First-principles data

At the DFT-PBEsol level, InAlGaN<sub>3</sub> (space group Pmm2, No. 25) ((2,2) superlattice) shows a heat of formation of -0.68 eV atom⁻¹. At the DFT (r2SCAN) level, Mg<sub>3</sub>Sb<sub>2</sub>As<sub>2</sub>P<sub>2</sub> (space group Cmm2, No. 35) ((1,1) superlattice) shows an average nearest-neighbor distance around As (CN = 5) of 2.736 Å. According to TPSS, 4H-Au (remark: doubtful) has a density of states N(E) averaged over approximately E<sub>F</sub> ± 0.4 eV of 0.283 states/eV per atom. At the MACE-MPA-0 (machine-learned potential) level, MgCdZn<sub>2</sub>S<sub>4</sub> (space group P3m1, No. 156) ((2,2) superlattice) shows a volume of 22.4 A^3/atom. According to GFN1-xTB (tight binding), In<sub>4</sub>AlGaN<sub>6</sub> (space group Pm, No. 6) ((1,1) superlattice) has a volume of 15.6 A^3/atom. According to DFT-PBEsol, In2AlGaO6 (space group P-3m1) (2 + 2 superlattice) has an electron effective mass of 0.26 m_0. At the DFT (LDA) level, MgCdSi<sub>2</sub>As<sub>2</sub>P<sub>2</sub> (space group P-4, No. 81) ((2,2) superlattice) (remark: doubtful: it includes the strain energy of another functional's geometry) shows a heat of formation of -0.24 eV atom⁻¹. According to DFT-PBE, NbNi<sub>3</sub> (space group Pmmn, No. 59) has a volume of 12.4 A^3/atom. In the lab, it shows a volume of 12.32 Å³/atom (diffraction). At the MACE-MPA-0 (machine-learned potential) level, GaAlNAs (space group P3m1, No. 156) shows a heat of formation of -0.34 eV atom⁻¹. At the PET-OMat-S+D3(BJ) (machine-learned potential) level, Al<sub>2</sub>B<sub>2</sub>N<sub>2</sub>AsP (space group P-6m2, No. 187) ((3,3) superlattice) shows a volume of 14.2 A^3/atom. At the PBE+D3(BJ) level, a nanosheet of SnS<sub>2</sub> (double layer, interlayer rotation 180°, S–S eclipsed across the interface) shows an interlayer binding energy of the bilayer of 0.183 J/m2. At the PW91 level, In<sub>2</sub>AlBN<sub>4</sub> (space group P3m1, No. 156) ((1,1) superlattice) shows a volume of 12.3 A^3/atom. According to DFT (LDA), ScNbRuFe (space group P4mm, No. 99) has a density of states N(E) averaged over approximately E<sub>F</sub> ± 0.4 eV of 0.533 states/eV per atom. At the SevenNet-l3i5 (machine-learned potential) level, Zr3O (space group P6322) shows a heat of formation of -1.37 eV atom⁻¹. According to PBE+D3(BJ), a nanosheet of BiSbSeTe<sub>2</sub> (parallel-stacked bilayer, Te on top of Se) has a cell parameter a of 4.227 Å, a mean nearest-neighbour (NN) spacing of 3.013 Å, a height difference Δz between the highest and lowest atoms of 17.07 Å and a distance between the centres of the two layers of 9.912 Å. At the DFT-PBE level, BaCdBiF (space group P4/nmm) shows a volume of 27.7 A^3/atom.